DFT results

[CHGNet 0.3.0+D3(BJ) (machine-learned potential)] GeO2 (C2/c): volume = 14.8 A^3/atom [lab value: GeO2 (P42/mnm): volume 9.21 Å³/atom (diffraction)]
[PBE] CaCu3Sn4O12 (Im-3): net spin moment = 0.15 Bohr magnetons per atom
[LAK] ordered AlP0.6As0.4 (I-4m2): volume = 21.8 A^3/atom
[LDA] Sn2GeSi (P21/m): min. optical phonon freq. at Γ (imag. as negative) = 47.52 cm-1